Benchmark for Fe4N (P-43m)

Lattice constant a
- expt.: 3.795 Å (cubic)
- expt.: 3.79 Å (diffraction)
- expt.: 3.797 Å
- calculated, DFT (PBEsol): 3.739 Å
- calculated, DFT-LDA: 3.631 Å
- calculated, DFT (PBE): 3.839 Å

Volume
- expt.: 10.89 Å³/atom (diffraction)
- calculated, MACE-MPA-0 (machine-learned potential): 10.92 Å³/atom
- calculated, DFT (PBE): 11.32 Å³/atom
- calculated, DFT (PBEsol): 10.45 Å³/atom
- calculated, PET-OMat-S (machine-learned potential): 10.94 Å³/atom
- calculated, DFT-LDA: 9.577 Å³/atom

Formation energy
- expt.: -11.1 kJ/mol, or -0.023 eV/atom (formation enthalpy, cubic, 298 K)
- calculated, DFT (PBEsol): 0.199 eV/atom
- calculated, DFT-LDA: 0.015 eV/atom
- calculated, PET-OMat-S (machine-learned potential): 0.214 eV/atom
- calculated, DFT (PBE): 0.247 eV/atom
- calculated, MACE-MPA-0 (machine-learned potential): 0.173 eV/atom